monoclinic SrCaY2Au4Zn4 (No. 12) by PBEsol => average volume per atom 21.6 Å³ per atom
LaYMo$_{2}$N$_{6}$ (Pm, monoclinic) by AM05 => average volume per atom 15.8 Å³ per atom
Sn$_{3}$Ge$_{2}$Si (I$\bar{4}$m2, tetragonal) by SevenNet-0 (machine-learned potential) => average volume per atom 29.1 Å³ per atom
Rb$_{2}$AuCuTe$_{2}$ (C2/m, monoclinic) by PET-OMAD-S (machine-learned potential) => average volume per atom 38.0 Å³ per atom
Tl$_{3}$TeBr (C2/m, monoclinic) by rVV10 => average volume per atom 36.9 Å³ per atom
LaAgAu$_{2}$ (I4/mmm, tetragonal) by r2SCAN => average volume per atom 22.6 Å³ per atom
Li$_{2}$MnSnSe$_{4}$ (I$\bar{4}$, tetragonal) by HSE06 => average volume per atom 25.7 Å³ per atom
CaSnO3 (Cmcm), +2% uniaxial strain along [100] by rigid-ion Morse (force field) => average volume per atom 12.3 Å³ per atom [measured: unstrained CaSnO3 (Pm-3m): volume 10.97 Å³/atom (diffraction)]
CO (Pnma, orthorhombic) by rVV10 (remark: doubtful: two programs disagree under rVV10) => average volume per atom 19.0 Å³ per atom
Bi$_{2}$S$_{2}$ICl (Pm, monoclinic) by HSE06+D3(BJ) => average volume per atom 29.3 Å³ per atom
BaPt4Ga (F-43m) by LDA => average volume per atom 18.4 Å³ per atom
MgCd$_{2}$S$_{3}$ (P$\bar{3}$m1, trigonal) by LDA => average volume per atom 18.8 Å³ per atom